DFT results

compound; space group; system; theory; volume [Å3/atom]; measured
NiZnGa; Amm2; -; HSE06; 15; -
L12 PtPd₃; -; -; PET-MAD-S 1.6 (machine-learned potential); 15; -
TiNb₂; I4/mmm; -; PET-MAD-S 1.6 (machine-learned potential); 18; -
TiGe; Immm; -; PET-MAD-S 1.6 (machine-learned potential); 17; -
PdNiAgIn2; P3m1; at 8 GPa; LDA; 16; -
La2GaAl2Ge; P-6m2; +0.5% biaxial strain in the (0001) plane; HSE06; 24; -
MoPtNi₂; Pmm2; -; r2SCAN+rVV10; 13; -
Zr₄PdHg; P4/mmm; -; SevenNet-l3i5 (machine-learned potential); 21; -
RbInF₂Cl₂; P4/mmm; -; PBEsol; 24; -
Al₄NAs₃; Pmm2; -; PET-OMat-S (machine-learned potential); 19; -
CdMgS2; R3m; -; SCAN+rVV10; 24; -
CdSiN₂; I4̄2d; pressurized to 4 GPa; SCAN+rVV10; 11; -
BiInSb₂Se₆; Cm; -; LDA; 26; -
Si₅C; I4̄m2; pressurized to 2.5 GPa; MEAM (force field); 16; -
ZrZn₇; Fm3̄m; -; GAM; 17; -
Co₂HfSi₂; I4/mmm; -; HISS+SOC; 13; -
CaO₂; Pna2₁; -1% biaxial strain parallel to (001); vdW-DF-cx; 12; -
Cu3PSe4; P-43m; -; r2SCAN+SOC; 21; Cu3PSe4 (Pmn21): volume 20.45 Å³/atom (diffraction)
δ′-NbN; P6₃/mmc; -; PET-OMat-S (machine-learned potential); 11; volume 10.55 Å³/atom (diffraction)
Mg₂Y₂Au₂AgZn; P4̄m2; -; PBEsol; 20; -
K₂ThCu₂S₄; C2/m; pressurized to 3 GPa; PET-OMat-S+D3(BJ) (machine-learned potential); 21; -
InGaAl₂P₃As; Cm; -; rev-vdW-DF2; 23; -
V₂Al₃; C2/m; -; PBEsol; 14; -
KBa₂BiO₅; Immm; -2% biaxial strain parallel to (010); MACE-MPA-0 (machine-learned potential); 19; -